DFT results

Q: What does r²SCAN give for Ti<sub>3</sub>PtO [I4/mcm]?
A: The near-Fermi-level density of states (DOS, window half-width ≈ 0.4 eV) is 0.898 states/eV per atom.

Q: What does PET-OMat-S (machine-learned potential) give for the MnFe<sub>3</sub>(110) surface [P4/mmm] (5.9 Å thick layer)?
A: The surface energy per unit area is 2.52 J m⁻².

Q: What does r²SCAN give for Li substituting for Cu in Zr2CuTe4 [I41/amd] (1 in 4)?
A: The unit-cell parameter a is 8.308 Å, the c-axis lattice parameter is 11.79 Å, the average distance from the dopant site to its 4 nearest neighbors is 2.629 Å and the relative change in volume per atom is 1.250 %.

Task: estimate the SCAN+rVV10 result for a (100) thin film of Tc<sub>2</sub>P<sub>3</sub> (slab thickness of about 10 Å).
Answer: near-Fermi-level density of states (DOS, window half-width ≈ 0.2 eV) 0.464 states/eV per atom

Task: estimate the LDA+U result for a nitrogen dopant on an oxygen site (N<sub>O</sub>) in Cs<sub>2</sub>PuO<sub>2</sub>Cl<sub>4</sub> [C2/m] (25% N substitution).
Answer: cell spin magnetic moment 3 Bohr magnetons and maximum atom-resolved spin moment 2.338 Bohr magnetons

Task: estimate the PBEsol result for a neutral zirconium antisite on the platinum site (Zr<sub>Pt</sub>) (next to 4 Al and 8 Pt) in ZrPt<sub>6</sub>Al [P4/mmm] (supercell of 32 atoms).
Answer: near-Fermi-level density of states (DOS, window half-width ≈ 0.4 eV) 0.350 states/eV per atom

Task: estimate the PET-OMat-S (machine-learned potential) result for a neutral yttrium antisite on the chromium site (Y<sub>Cr</sub>) in YMnCrSi<sub>2</sub> [I-4m2] (pure-element reservoirs, 25-atom supercell).
Answer: defect formation enthalpy ΔH<sub>f</sub> 1.68 eV

Q: What does HSE06 give for the MgScPtAu(110) surface [F-43m] (11.5 Å thick layer) (remark: doubtful: it includes the strain energy of another functional's geometry)?
A: The surface energy per unit area is 1.17 J m⁻².

Q: What does HSE06 give for the Nb<sub>3</sub>SiN(110) surface [Cmcm] (6.3 Å thick layer)?
A: The work function φ is 3.82 eV.

Q: What does PBEsol+U give for a (111) thin film of EuPd<sub>3</sub> (thickness ≈ 7 Å, La substituted for the outermost Eu)?
A: The near-Fermi-level density of states (DOS, window half-width ≈ 0.2 eV) is 0.708 states/eV per atom, the degree of spin polarisation around E<sub>F</sub> is 42.77 % and the maximum atom-resolved spin moment is 6.626 Bohr magnetons.

Q: What does HSE06 give for a neutral antimony vacancy (V<sub>Sb</sub>) in ordered AlAs<sub>0.75</sub>Sb<sub>0.25</sub> [I2<sub>1</sub>2<sub>1</sub>2<sub>1</sub>] (supercell of 32 atoms) (remark: doubtful)?
A: The computed widest DOS gap near the Fermi level E<sub>F</sub> is 0.285 eV.

Q: What does HSE06 give for the (11-20) surface of KZnP [P63/mmc] (8.1 Å film)?
A: The computed E<sub>g</sub>^dir is 2.070 eV.

Task: estimate the PBEsol+DMFT result for the Sc<sub>3</sub>PdGa<sub>2</sub>(101) surface [P4/mmm] (12.6 Å thick layer).
Answer: largest persistent d-electron local moment in the paramagnet 0.009 Bohr magnetons, maximum short-time (τ = 0) d-shell moment 0.762 Bohr magnetons and quasiparticle mass enhancement 1/Z 1.001

Q: What does PBEsol give for a zinc dopant on a cobalt site (Zn<sub>Co</sub>) in Sc<sub>3</sub>Co<sub>2</sub>Pd [P4/mmm] (site fraction 1/8) (remark: doubtful)?
A: The cell spin magnetic moment is 2.248 Bohr magnetons.

Task: estimate the PBEsol result for Ti2TaNbC4 [Pmm2].
Answer: near-Fermi-level density of states (DOS, window half-width ≈ 0.4 eV) 0.306 states/eV per atom

Q: What does LDA give for an aluminum dopant on a gallium site (Al<sub>Ga</sub>) (9-fold site) in CaNiGa<sub>6</sub> [P4/mmm] (site fraction 1/24)?
A: The near-Fermi-level density of states (DOS, window half-width ≈ 0.4 eV) is 0.279 states/eV per atom.

Q: What does vdW-DF2 give for the Cu<sub>2</sub>O(101) surface [P4<sub>3</sub>2<sub>1</sub>2] (7.0 Å thick layer) (remark: doubtful: the cells may differ in a second way, such as a distortion that only some of them made, so their differences needn't come from the stated change)?
A: The E<sub>vac</sub> − E<sub>CBM</sub> is 4.93 eV.
Measurements on Cu2O (cuprite, Pn-3m) find an electron affinity of 3.2 eV.

Q: What does r²SCAN give for ordered Sr<sub>0.8</sub>Ca<sub>0.2</sub>Te [I4/mmm]?
A: The directional harmonic mean hole mass ⟨1/m<sub>h</sub>*⟩⁻¹ is 0.383 m0.

Task: estimate the HSEsol result for the (110) surface of Ba2GaSn6 [Fm-3m] (14.4 Å film).
Answer: work function φ 3.45 eV

Q: What does r²SCAN give for a zirconium dopant on a scandium site (Zr<sub>Sc</sub>) in ordered Sc<sub>0.5</sub>In<sub>0.5</sub>N [Pmc2<sub>1</sub>] (site fraction 1/8)?
A: The unit-cell parameter a is 3.566 Å, the unit-cell parameter b is 6.125 Å, the c-axis lattice parameter is 5.536 Å, the average distance from the dopant site to its 4 nearest neighbors is 2.085 Å and the relative change in volume per atom is 1.224 %.

Q: What does PBEsol give for a neutral nitrogen interstitial (N<sub>i</sub>) in fcc Al (supercell of 27 atoms) (remark: doubtful: the k-mesh, or the interpolation on it, may be too coarse)?
A: The near-Fermi-level density of states (DOS, window half-width ≈ 0.4 eV) is 0.385 states/eV per atom.

Q: What does HSE06 give for the Ti<sub>4</sub>AuC<sub>2</sub>Sb(11-20) surface [P-6m2] (7.8 Å thick layer)?
A: The near-Fermi-level density of states (DOS, window half-width ≈ 0.2 eV) is 0.374 states/eV per atom.

Task: estimate the rev-vdW-DF2 result for a neutral Ga-on-Rh antisite in Sc3Rh2PdGa3 [P31m] (27-atom cell, from the pure elements) (remark: doubtful: it includes the strain energy of another functional's geometry).
Answer: defect formation enthalpy ΔH<sub>f</sub> 0.60 eV

Q: What does r²SCAN give for Ta3WMo4Ru4Pt4 [Immm]?
A: The average distance from Ta to its 12 nearest neighbors is 2.790 Å.